DFT results

ordered Sn<sub>0.5</sub>Ge<sub>0.5</sub>Se<sub>0.5</sub>Te<sub>0.5</sub> [Pm]
functional: r²SCAN+rVV10
a-axis length: 4.723 Å
lattice parameter b: 4.105 Å
cell length c: 11.58 Å

Cu2InGaO4 [P-3m1], Si substituting for Ga, 1 in 4
functional: DFT-PBE
a-axis length: 3.180 Å
cell length c: 11.70 Å
mean dopant–neighbour distance over the 6 closest atoms: 1.885 Å
ΔV<sub>atom</sub>/V<sub>atom</sub>: -0.375 %

K<sub>5</sub>Ba<sub>2</sub>Sb<sub>3</sub> [I4/mmm]
functional: DFT-PBEsol
a-axis length: 5.808 Å
cell length c: 25.43 Å
crystallographic density D<sub>x</sub>: 3.236 g/cc
average nearest-neighbor distance: 3.576 Å
closest atom–atom distance: 3.467 Å

niobium diantimonide (NbSb<sub>2</sub>) [C2/m]
functional: DFT-PBE
a-axis length: 10.35 Å
lattice parameter b: 3.669 Å
cell length c: 8.412 Å
conventional-cell β: 120.1 deg
experimental value: a = 10.23, b = 3.63 Å (monoclinic marcasite-type, ceramic, 300 K, powder XRD, on the paper's own axes)

NbSnS<sub>4</sub> [P-3m1], Ga<sub>Sn</sub> defect, 1 in every 4 substituted
functional: PBE+D3(BJ)
a-axis length: 3.473 Å
cell length c: 11.30 Å
mean dopant–neighbour distance over the 6 closest atoms: 2.449 Å
ΔV<sub>atom</sub>/V<sub>atom</sub>: -3.210 %

Ga<sub>5</sub>N<sub>2</sub>P<sub>2</sub>As [Cm]
functional: DFT (r2SCAN)
a-axis length: 6.280 Å
lattice parameter b: 3.626 Å
cell length c: 15.09 Å

CdZn<sub>2</sub>O<sub>3</sub> [Imm2]
functional: DFT-PBE
a-axis length: 3.356 Å
lattice parameter b: 10.16 Å
cell length c: 4.799 Å
crystallographic density D<sub>x</sub>: 5.906 g/cc
average nearest-neighbor distance: 2.031 Å
closest atom–atom distance: 1.991 Å

ordered Ta<sub>0.5</sub>Nb<sub>0.5</sub>C [P-6]
functional: DFT (r2SCAN)
remark: doubtful: the cell's symmetry or starting geometry may have kept it from a lower structure
a-axis length: 5.299 Å
cell length c: 6.011 Å